[DFT (LDA)] HfFe2O (Cmmm, No. 65), up-up-down spin configuration: maximum spin magnetic moment on a single atom = 2.382 μ_B, relative energy ΔE (FM start = 0) = -2.579 meV per Fe atom
[HSE12s] ordered Mg0.25Cd0.25Hg0.5Se (I-42m, No. 121), (110) plane strained biaxially by +3%: calculated Eg = 0.95 eV
[MACE-MPA-0 (machine-learned potential)] gurimite (barium orthovanadate): volume per atom = 16.7 Å^3/atom [experiment: volume 15.70 Å³/atom (diffraction)]
[DFT-PBEsol] Ru3AlCo3 (R3m, No. 160), ε_[0001] = -1.2%, uniaxial (remark: not the ground state): mean strain normal to the load axis = 0.283 %
[DFT-PBEsol] MgB2Te4 (I4/m, No. 87): elastic constant C44 = 8.79 GPa, Voigt-Reuss-Hill Poisson ratio ν_VRH = 0.266, polycrystalline longitudinal elastic wave velocity vl = 3.046 km/s, aggregate shear-wave velocity VS = 1.722 km/s, Debye temperature derived from elastic moduli = 194.6 K
[DFT-PBEsol] Cd2Si (Fm-3m): volume per atom = 21.4 Å^3/atom
[DFT-r2SCAN] Ti2NiZn5 (I4/mmm, No. 139), (110) plane strained biaxially by -0.5%: volume per atom = 13.8 Å^3/atom
[DFT-r2SCAN] Ta2Nb2C3 (C2/m, No. 12): volume per atom = 12.5 Å^3/atom